Simulation summary

formula	symmetry	lab value	method	computed Eg (direct) [eV]
hexagonal O₂Si	P6₅22	O2Si (P42/mnm): optical gap = 8.75 eV (single crystal, 290 K, optical absorption threshold)	HSE06@PBE	7.568